{"formula": "La2YLuO6", "sg": "P3m1, trigonal", "xc": "SevenNet-l3i5 (machine-learned potential)", "lowest Γ-point phonon frequency excluding acoustic modes (imaginary reported as negative) [cm-1]": 56.15}
{"formula": "hcp Os", "xc": "PET-OMat-S (machine-learned potential)", "Voigt–Reuss–Hill shear modulus [GPa]": 240.7, "Hill Young's modulus E_H [GPa]": 597.2, "elastic tensor component C11 [GPa]": 686.4, "elastic tensor component C12 [GPa]": 220.7, "elastic tensor component C13 [GPa]": 213.1, "elastic tensor component C33 [GPa]": 792.6, "expt.": "shear modulus = 275.2 GPa (single crystal, Hill average of measured single-crystal constants), Young's modulus = 675.2 GPa (single crystal, Hill average of measured single-crystal constants), C11 = 749.5 GPa (single crystal, 300 K), C12 = 229.9 GPa (single crystal, 300 K), C13 = 217.8 GPa (single crystal, 300 K), C33 = 819.9 GPa (single crystal, 300 K)"}